DFT results

| Compound | Symmetry | Case | Functional | Remark | Result | measured |
|---|---|---|---|---|---|---|
| Na5InS4 | P2_1/m | - | DD-r2SCANH with spin-orbit coupling | - | minimum direct energy gap less the fundamental gap with the dielectric-dependent hybrid DD-r²SCANH 0.00 eV | - |
| GeSb2Se4 | R3m | - | r2SCAN+D4 | - | incompressibility 33 GPa | - |
| Li2PbGeS4 | I-42m | - | HSE06 hybrid DFT | - | calculated direct gap Eg^dir 3.10 eV; calculated fundamental gap including spin–orbit effects 2.16 eV | band gap = 2.41 eV |
| Ca3La2YAg3F18 | P3 | - | PBE0 | - | calculated band-gap energy 6.09 eV | - |
| Pd4SiSb(001) surface | Pnma | - | r2SCAN meta-GGA | - | work function Φ 4.62 eV | - |
| γ-CoV2O6(010) surface | P-1 | - | r2SCAN+U | - | ionization energy 7.49 eV | - |
| Nb2RuB2 | P4/mnc | - | DFT (PBEsol) | - | enthalpy of formation -0.67 eV/atom | - |
| ZrGaAl2 | I4/mmm | (213) surface | r2SCAN meta-GGA | - | work function Φ 3.92 eV | - |
| ordered Mg0.25Cd0.75Te | P-4m2 | - | r2SCAN+rVV10 | - | total magnetic moment per atom 0.00 Bohr magnetons per atom | - |
| Ca3(BO3)As(11-24) surface | P6_3/mmc | - | r2SCAN+rVV10 | - | ionization energy (IE) calculated with a semilocal XC functional 2.96 eV; semilocal EA 0.10 eV | - |
| Zr2Te | P63/mmc | - | r2SCAN meta-GGA | - | enthalpy of formation -0.62 eV/atom | - |
| Li5As4 | C2/m | - | DFT (PBEsol) | - | enthalpy of formation -0.52 eV/atom | - |
| HgZn2Se3 | Cc | - | r2SCAN+D4 | - | G 23 GPa; Young's modulus E 62 GPa | - |
| ordered CaZr0.25Ti0.75GeO5 | P-1 | - | r2SCAN meta-GGA | - | incompressibility 116 GPa | - |
| MnZr(BO3)2 | R-3 | - | r2SCAN+U | - | maximum local magnetic moment 4.33 μB; volume magnetization μ0M 0.00 T; lowest energy among non-FM spin configurations, referenced to FM -1 meV per magnetic atom | - |
| Na3La2(BO3)3 | Amm2 | - | HSE06 hybrid DFT | - | calculated band-gap energy 5.49 eV | - |
| Tb5SiTe4 | I4/m | - | r2SCAN+rVV10 | - | E_surf for the lowest-energy termination of the most easily formed face 0.66 J m⁻²; WF of the most easily formed facet in its most stable termination 3.11 eV | - |
| Hf3MnFe8(10-13) surface | P3m1 | - | r2SCAN meta-GGA | - | γ_surf 2.41 J m⁻² | - |
| HAs3O6 | P2_1/c | - | r2SCAN+rVV10 | - | separation between the STH level and the top of the valence band 2.04 eV; EST(h⁺) 0.634 eV | - |
| Ir2Sn3(21-30) surface | P6_3/mmc | - | r2SCAN meta-GGA | - | γ_surf 1.23 J m⁻² | - |
| NdAu2Al2(112) surface | P4/nmm | - | the study of adsorption in HSE06 (starting from r2SCAN's structures) | - | energy of adsorption of COOH from the Heyd–Scuseria–Ernzerhof (HSE06) functional -1.68 eV; COOH adsorption energy minus HCOO adsorption energy with the HSE06 hybrid functional 1.407 eV; energy of adsorption of HCOO from the Heyd–Scuseria–Ernzerhof (HSE06) functional -3.09 eV | - |
| brannerite-type ZnV2O6 | - | start: r²SCAN | G0W0 from r2SCAN | - | minimum over k of Ec(k) − Ev(k) in r2SCAN-based G0W0 4.04 eV; direct QP gap minus fundamental QP gap (G_0W_0 from r2SCAN) 0.02 eV | smallest direct gap = 2.6 eV (powder, diffuse reflectance) |
| Ca3Mg2Cu2P4 | P-3m1 | interstitial Cl | the study of a defect (r2SCAN, against HSE06's band edges) | - | mid-gap defect formation energy in the most favourable chemical-potential limit 2.87 eV; energy to form the interstitial from its elemental reservoir at a mid-gap Fermi level 0.07 eV | - |
| FeNi4Pt4(301) surface | I4/mmm | - | r2SCAN meta-GGA | - | H2O adsorption energy ΔE_ads in the molecular state from r2SCAN -0.60 eV | - |
| CeRuGa2 | P2_1/m | - | r2SCAN meta-GGA | - | total magnetic moment per atom 0.00 Bohr magnetons per atom | - |
| Er5Sc2Pd2Sn2(130) surface | Imm2 | - | r2SCAN meta-GGA | - | γ_surf 1.10 J m⁻² | - |
| ordered BeSnAs0.5P1.5 | C2 | S in an interstitial position | the study of a defect (r2SCAN, against HSE06's band edges) | - | mid-gap defect formation energy in the most favourable chemical-potential limit 3.58 eV; energy to form the interstitial from its elemental reservoir at a mid-gap Fermi level 1.84 eV | - |
| Sr3Pt2Ga | Pnma | - | r2SCAN meta-GGA | - | calculated band-gap energy 0.00 eV | - |
| Pt2In3 | P-3m1 | - | r2SCAN+rVV10 | - | elongation of the equilibrium crystal habit 1.08; flatness of the crystal's equilibrium form 1; proportion of the equilibrium particle surface occupied by the dominant facet type 49 %; average surface energy of the equilibrium crystal shape 1.187 J m⁻²; energy of formation of a 5 nm nanocrystal -0.402 eV/atom; sphericity Ψ of the equilibrium particle shape 0.93 | - |
| CaNb4O11 | P6_322 | - | r2SCAN meta-GGA | - | enthalpy of formation -3.02 eV/atom | - |
| Cs12FeIr3F28 | Immm | - | r2SCAN meta-GGA | the magnetic order is undecided | maximum local magnetic moment 3.99 μB; volume magnetization μ0M 0.01 T; magnitude of the spin polarization at the Fermi level 100 %; lowest energy among non-FM spin configurations, referenced to FM -3 meV per magnetic atom | - |
| Zn7Ta8MoO28 | P1 | - | r2SCAN meta-GGA | - | volume per atom 12.6 Å^3/atom | - |